DFT results

[hybrid DFT (HSE06)] Rh-Ni-In compound Rh₂NiIn₄ [I4/mmm]: calculated Eg = 0.00 eV
[HISS] SiGe₇ [P4̄m2], -2% strain applied along the [110] axis: calculated Eg = 0.94 eV
[HISS] Rb₂AsOF₅ [I4mm], ε_biax = +1% in the (110) plane, all other strains zero: calculated Eg = 6.51 eV
[hybrid DFT (HSE06)] wurtzite-derived Zn₂PN₃, +1% strain applied along the [100] axis: calculated Eg = 4.15 eV [observed: unstrained Zn2PN3 (Cmc21): band gap = 3.7 eV (powder, diffuse reflectance)]
[HISS] WMo2 [P4/mmm]: calculated Eg = 0.00 eV
[hybrid DFT (HSE06)] Ta2RuN [P-6m2]: calculated Eg = 0.00 eV
[hybrid DFT (HSE06)] zinc oxide (ZnO) [F4̄3m], +2.4% strain along [001], no Poisson relaxation: calculated Eg = 2.31 eV [observed: unstrained ZnO (zinc blende, F-43m): band gap = 3.27 eV]
[DFT (r2SCAN)] MoN2 [P63/mmc], at 7.5 GPa: calculated Eg = 1.23 eV